Computed values

## RbCrTeO6 in P312, #149
PET-OMat-S (machine-learned potential) results
G_Hill: 17.27 GPa
Hill Young's modulus EH: 46.26 GPa
C11: 130.3 GPa
C12: 87.31 GPa
C13: 17.03 GPa
C33: 40.44 GPa

## In6WO12 in R-3, +3.6% uniaxial strain along [0001]
TPSS results
direction-averaged hole mass mh (harmonic mean): 7.501 mₑ
strain energy per atom: 8.624 meV/atom
uniaxial stress (+ tensile, − compressive): 6.119 GPa

## Ag2GeS3 in Cmc21, #36, uniaxial ε_[010] = -3.6%, ε⊥ = 0
LC-ωPBE results
computed E_gap: 6.94 eV
observed: unstrained Ag2GeS3 (Cmc21): band gap = 2.04 eV (powder, UV-vis diffuse reflectance)

## rock-salt YSe
DFT (PBEsol) results
density of states within about 0.2 eV of the Fermi energy: 0.489 states/eV per atom
mean carrier speed at the Fermi energy: 8.536 10⁵ m/s
G_Hill: 35.01 GPa
Hill Young's modulus EH: 92.76 GPa
C11: 220.4 GPa
C12: 22.14 GPa